| Formula | Space group | System | Theory | Remark | Result | experiment |
|---|---|---|---|---|---|---|
| AgCu2SbTe4 | No. 121 | - | r2SCAN+D3(BJ) | - | average DOS within approximately ±0.2 eV of the Fermi level 0.152 states/eV per atom | - |
| RbTlS | No. 160 | - | hybrid DFT (HSE06) | - | computed direct band gap 2.261 eV | - |
| CsPS2 | R-3m | - | DFT (r2SCAN) | - | direction-averaged hole mass mh (harmonic mean) 0.514 m_0 | - |
| ZrAgSn | No. 107 | on the lattice of ZrAgAl | HISS | - | average DOS within approximately ±0.2 eV of the Fermi level 0.420 states/eV per atom; Fermi velocity averaged over the Fermi surface 5.905 10⁵ m/s | - |
| Rb2Li2CaZnSe4 | C222 | - | DFT (r2SCAN) | - | electron effective mass m* 0.32 m_0 | - |
| ZnHfO3 | No. 62 | - | M11 | - | computed energy band gap 10.97 eV | - |
| CuAlSiSe4 | No. 82 | - | HSE12 | - | computed direct band gap 3.425 eV; direction-averaged hole mass mh (harmonic mean) 0.714 m_0; G_Hill 28.82 GPa; VRH Young's modulus 70.88 GPa; stiffness matrix element C11 67.07 GPa; stiffness matrix element C12 26.81 GPa | - |
| ordered SnS0.25Se0.75 | No. 166 | -3.6% uniaxial strain along [1-100] | DFT (LDA) | - | V/N 24.7 A^3/atom | - |
| FeAuNi | No. 107 | - | hybrid DFT (HSE06) | - | average DOS within approximately ±0.2 eV of the Fermi level 0.296 states/eV per atom; electron spin polarization in an energy window around EF -36.25 %; maximum local spin moment 3.368 Bohr magnetons | - |
| rock-salt GaTe | Fm-3m | -2% uniaxial strain along [111] | DFT-PBEsol | - | average DOS within approximately ±0.2 eV of the Fermi level 0.389 states/eV per atom; Fermi velocity averaged over the Fermi surface 11.65 10⁵ m/s; E(ε) − E(0) 1.245 meV per atom; uniaxial stress σ (positive in tension) -0.925 GPa | - |
| MgZn3Se2Te2 | Amm2 | - | PET-OMAD-S (machine-learned potential) | - | formation enthalpy -0.63 eV atom⁻¹ | - |
| YPdGa2Al4 | P4/mmm | - | DFT (LDA) | - | average DOS within approximately ±0.2 eV of the Fermi level 0.187 states/eV per atom | - |
| ordered GaP0.2As0.6Sb0.2 | No. 160 | - | PET-OMat-S (machine-learned potential) | without LO-TO splitting | highest-frequency Γ mode without LO–TO splitting 337 1/cm | - |
| VIr2Zn | No. 123 | +2% biaxial strain in the (001) plane, other dimensions held | hybrid DFT (HSE06) | - | computed energy band gap 0.00 eV | - |
| AuCd-type MoPt | - | -0.8% biaxial strain in the (010) plane | DFT (LDA) | - | average DOS within approximately ±0.2 eV of the Fermi level 0.764 states/eV per atom; Fermi velocity averaged over the Fermi surface 3.583 10⁵ m/s | - |
| ordered SrMgSi0.5Ge0.5 | No. 99 | -2.25% uniaxial strain along [110], other dimensions held | WC | - | average DOS within approximately ±0.2 eV of the Fermi level 0.105 states/eV per atom | - |
| Ni2CuIn | P4/mmm | - | r2SCAN+rVV10 | - | V/N 12.8 A^3/atom | - |
| ordered Cd0.75Hg0.25S0.5Se0.5 | No. 160 | +2% biaxial strain in the (10-10) plane | optB88-vdW | - | V/N 28.8 A^3/atom | - |
| Hf2Nb2Ga | No. 139 | - | DFT (r2SCAN) | - | V/N 18.9 A^3/atom | - |
| MgLuAlO4 | No. 74 | +1% uniaxial strain along [010] | DFT (r2SCAN) | - | E(ε) − E(0) 0.725 meV per atom; uniaxial stress σ (positive in tension) 2.009 GPa | - |
| Pb3SSe2 | No. 164 | - | hybrid DFT (HSE06) | - | formation enthalpy -0.59 eV atom⁻¹ | - |
| CuAu-ordered In0.5Ga0.5P | No. 115 | +0.5% uniaxial strain along [001] | DFT (r2SCAN) | - | mean transverse normal strain -0.165 % | - |
| Cs2HSeI | P21/m | - | DFT (r2SCAN) | - | computed direct band gap 3.572 eV | - |
| AgPbTeF | No. 129 | - | DFT-PBEsol | - | V/N 21.8 A^3/atom | - |
| Ca3Al2Se6 | No. 146 | - | PET-OMAD-S (machine-learned potential) | without LO-TO splitting | highest-frequency Γ mode without LO–TO splitting 403 1/cm | - |
| B2 RuAl | Pm-3m | +1% biaxial strain in the (110) plane, other dimensions held | hybrid DFT (HSE06) | - | average DOS within approximately ±0.2 eV of the Fermi level 0.647 states/eV per atom; Fermi velocity averaged over the Fermi surface 6.560 10⁵ m/s | - |
| Ba2Au | No. 225 | - | OFR2 | - | average DOS within approximately ±0.2 eV of the Fermi level 1.205 states/eV per atom; Fermi velocity averaged over the Fermi surface 3.784 10⁵ m/s | - |
| Ti6AgAu | No. 200 | - | r2SCAN-L | - | average DOS within approximately ±0.4 eV of the Fermi level 1.193 states/eV per atom; energy relative to the composition-weighted average of Ti3Au and Ti3Ag in their Pm-3n forms 1.576 meV per atom | - |
| Co3Al2Ga | No. 164 | - | hybrid DFT (HSE06) | - | average DOS within approximately ±0.4 eV of the Fermi level 0.274 states/eV per atom | - |
| KGaAsH | No. 156 | - | hybrid DFT (HSE06) | - | computed direct band gap 1.935 eV | - |
| Ni5ZnSe | P4/mmm | - | hybrid DFT (HSE06) | without LO-TO splitting | highest-frequency Γ mode without LO–TO splitting 290 1/cm | - |
| zinc sulfide | No. 156 | +1% biaxial strain in the (10-10) plane | DFT-PBEsol | - | V/N 19.4 A^3/atom | unstrained ZnS (16-layer polytype, P63mc): volume = 19.78 Å³/atom (diffraction) |